GGA-PBE predicts that Au3TlBi2 intermetallic in P3m1 has a volume per atom of 27 Å3/atom.
r²SCAN predicts that Sr2NF in R-3m has a calculated Kane parameter E_p for the transition across the lowest direct bandgap of 2.27 eV and a calculated offset of the absorption edge above E_g of 0.16 eV.
HSE predicts that BaAu2O4 in Cmmm has a calculated VBM–CBM gap of 3.0 eV.
r²SCAN with spin-orbit coupling predicts that Zr3Rh2IrBi3 intermetallic in P3m1 has a r2SCAN+SOC band gap of 1.07 eV.
r²SCAN, from the optical spectrum gives Li2Zr5Se8 (lithium zirconium selenide) in C2/m a Drude plasma frequency of 3.50 eV.
PBEsol with the coupling to phonons gives TlInPb2 intermetallic in R-3m a Sommerfeld constant γ of 8.47 mJ/(mol K²).
HSE predicts that SrMgF4 (strontium magnesium fluoride) in Cmcm has a calculated E_g^dir of 8.78 eV.
r²SCAN gives CeIr2 intermetallic in Fd-3m a volume per atom of 18 Å3/atom.
r²SCAN, averaged at 300 K predicts that wurtzite cadmium sulfide has a mean hole effective mass m_h* of 1.24 m₀. In the lab, it shows a hole mass of 0.8 m_e (density-of-states).
phonons at Γ and the response to a field (r²SCAN+rVV10) gives LaInI4 (lanthanum indium iodide) in C2/m a relative permittivity ε_r (static, AMSET input) of 10.4 and an effective phonon energy for polar optical scattering of 14 meV.
r²SCAN predicts that NaOH (sodium hydroxide) in Cmcm has a static dielectric constant ε_0 of 8.
linear response in r²SCAN predicts that ThIrSi in P63/mmc has an electron-phonon mass enhancement parameter λ at the r2SCAN level of 2.46.
r²SCAN gives LuGe (lutetium monogermanide) in Cmcm a density of 9.81 g/cc, an energy relative to the most stable decomposition products of -26 meV atom⁻¹, an atomisation energy per atom of 4.98 eV/atom and a N(E_F) of 0.38 per eV per atom.
r²SCAN predicts that As2BaCaO7 in P-1 has a volume per atom of 15 Å3/atom.
r²SCAN predicts that ClLi3NNi in P-6m2 has a density of 1.61 g/cc, an energy relative to the most stable decomposition products of 163 meV atom⁻¹, an atomisation energy per atom of 3.38 eV/atom and a N(E_F) of 0.18 per eV per atom.
r²SCAN predicts that HfMo2 intermetallic in P63/mmc has a magnetic moment per atom of 0.0 Bohr magnetons per atom.
r²SCAN predicts that Li2MnSn intermetallic in Fm-3m has a density of 4.55 g/cc, an atomisation energy per atom of 2.61 eV/atom and a N(E_F) of 0.22 per eV per atom.
r²SCAN predicts that LiGaF4 in P21/c has a volume per atom of 10 Å3/atom.
r²SCAN predicts that Ca2Zn6Ge3 in P-62m has a volume per atom of 19 Å3/atom.
r²SCAN+rVV10 predicts that BaSn intermetallic in Pm-3m has a volume per atom of 37 Å3/atom. In the lab, BaSn (Cmcm) shows a volume of 38.53 Å³/atom (diffraction).
r²SCAN+rVV10 gives NaSH in Imm2 a volume per atom of 17 Å3/atom.
r²SCAN+rVV10 gives Cs2NaSbCl6 double perovskite in Fm-3m a magnetic moment per atom of 0.0 Bohr magnetons per atom.
r²SCAN+rVV10, averaged at 300 K gives HfSnS3 in Pnma a mean hole effective mass m_h* of 0.75 m₀.
r²SCAN predicts that Ti2AuB3 in P-3m1 has a heat of formation of -0.9 eV/atom.
GGA-PBE predicts that Ca3Cd4 intermetallic in I4/mmm has a heat of formation of -0.3 eV/atom.
HSE predicts that YAu2ScO4 (yttrium gold scandium oxide) in P2/m has a calculated VBM–CBM gap of 3.0 eV.
r²SCAN gives CsMgF3 (cesium magnesium fluoride) in P63/mmc a density of 4.01 g/cc, an energy relative to the most stable decomposition products of 24 meV atom⁻¹ and an atomisation energy per atom of 4.49 eV/atom.
r²SCAN predicts that MgSiF6 (magnesium hexafluorosilicate) in Fm-3m has a density of 2.82 g/cc, an energy relative to the most stable decomposition products of 9 meV atom⁻¹ and an atomisation energy per atom of 5.06 eV/atom.
r²SCAN predicts that BiNbO4 (bismuth niobate) in Cmcm has a magnetic moment per atom of 0.0 Bohr magnetons per atom.
r²SCAN predicts that SrGd2Al2O7 (strontium gadolinium aluminum oxide) in I4/mmm has a volume per atom of 11 Å3/atom.
r²SCAN gives rock-salt TaC in Fm-3m a density of 14.43 g/cc, an energy relative to the most stable decomposition products of -30 meV atom⁻¹, an atomisation energy per atom of 8.47 eV/atom and a N(E_F) of 0.30 per eV per atom. As measured, it has a density of 14.5 g/cm³ (fcc) and a cohesive energy of 391 kcal/mol.
isotropic Eliashberg theory in PBEsol predicts that PbThTe in P4/nmm has a T_c (isotropic Migdal–Eliashberg) of 0.0 K.